With r2SCAN+rVV10, we obtain for Ag2 Hg1 I2 S1(010) (Cmc21) (remark: perhaps lowered by a distortion) a surface formation energy of 0.26 J/m^2.
With r2SCAN+rVV10, without spin-orbit coupling, averaged at 300 K, over all directions, we obtain for I2 Na2 Sr1 Te1 (P4/nmm) a mean hole effective mass m_h* of 0.68 m_e.
With HSE06, we obtain for Ga5 In1 N4 O3 (P63/mmc) a calculated E_gap of 2.21 eV.
With r²SCAN, we obtain for Ca3 Cu3 Hf8 La1 Sr1 Te6 Y1 (I4/mmm) a net spin moment of 0.00 Bohr magnetons per atom.
Calculations on the (20-21) surface of BaRu2Al9 (P6/mmm) with r²SCAN yield a surface formation energy of 1.29 J/m^2.
Calculations on gold rhodium sulfide (AuRhS2) (R-3m) with r2SCAN+rVV10 yield an enthalpy of formation of -0.48 eV/atom.
With r²SCAN, we obtain for LiCa3YMg3S8 (R-3m) a volume per atom of 20.3 Å³ per atom.
With r2SCAN+U, we obtain for spinel cobalt manganite a density ρ of 5.07 g cm⁻³ and an E_hull (compound itself excluded from the hull) of -28 meV atom⁻¹.
With r²SCAN, we obtain for Bi10 Cu12 Gd1 S36 Sc1 Sr12(011) (Pm) a surface formation energy of 0.42 J/m^2.
With RPBE, we obtain for the (110) surface of Co-Al compound Co28Al (I-43m) a RPBE-calculated hydrogen adsorption energy ΔE_H* of -0.38 eV, a RPBE-calculated chlorine adsorption energy ΔE_Cl* of -1.38 eV and a RPBE adsorption energy difference E_ads(H) − E_ads(Cl) of 1.00 eV.
Calculations on the (110) surface of Zr14NbAg2Hg2Sn (P42/m) with r2SCAN+rVV10 yield a surface formation energy of 2.04 J/m^2.
Calculations on the (111) surface of TiCu24Al7 (Fm-3m) with r²SCAN yield a surface formation energy of 1.72 J/m^2.
Calculations on Al2 Hg1 O6 Si1(010) (P21/c) with r²SCAN yield an ionization potential (IP) of 7.14 eV.
Calculations on NdPtSb (F-43m) with r²SCAN yield a bulk modulus B_0 of 100 GPa.
Calculations on H_i in Ba4 Sb4 Si1 (P42/nmc) with the study of a defect (r2SCAN, against HSE06's band edges) yield a defect formation energy E_f (E_F at midgap, most favorable chemical potentials) of 0.85 eV.
With r2SCAN+rVV10, we obtain for ordered Mg0.8Cd0.2Te(312) (I-4) a surface formation energy of 0.45 J/m^2.
With HSE06, we obtain for PbAs2O6 (P21/m) an n-type Fermi surface complexity factor N_v*K* from HSE06 of 1.3, a HSE06 electron effective mass along the lightest direction of 0.50 m_e, a HSE06 electron effective mass along the heaviest direction of 2.00 m_e, a min[E_CB2(k) − E_CB1(k)] for k near the CBM (HSE06) of 0.00 eV, an assured electron complexity factor (HSE06) of 1.3 and an assured electron density-of-states effective mass (HSE06) of 0.78 m_e.
Calculations on the (10-11) surface of K-Pt-Ga compound KPt3Ga2 (P6/mmm) with r²SCAN yield an electron work function of 4.00 eV.
Calculations on the (103) surface of copper mercury oxide (Cu2HgO4) (I41/a) with r2SCAN+U+rVV10 yield a surface formation energy of 1.53 J/m^2.
With r²SCAN, we obtain for iron monosilicide (Pnma) a maximum on-site magnetic moment of 1.88 Bohr magnetons, a saturation magnetization of 0.00 T, an abs((N_↑ − N_↓)/(N_↑ + N_↓)) at E_F of 0.00 % and a magnetic energy difference ΔE = E_other − E_FM (lowest-energy other order) of -25 meV per magnetic atom. Measurements on FeSi (phase not stated) find a saturation moment per atom of 0.1 μB (5 K, disordered alloy, per Fe atom, magnetisation measurements).
With HSE06, we obtain for Cl1 Na1 O5 Ti1 Y2 (P4/nmm) a calculated smallest direct band-gap energy E_g,dir of 3.69 eV.
Calculations on NaTi2TaC2O2 (R-3m) with r²SCAN yield a bulk modulus B_0 of 188 GPa.
Calculations on LiMgAl4V6O16 (C2221) with r²SCAN yield an enthalpy of formation of -2.87 eV/atom.
With a hybrid's calculation of manganese's light (HSE06 ΔSCF on r2SCAN+U's structure, scaled to measurement), we obtain for ordered Mg0.2Zn0.8Se (Imm2) (ion: Mn2+) a Mn²⁺ photoluminescence (PL) energy of 1.54 eV.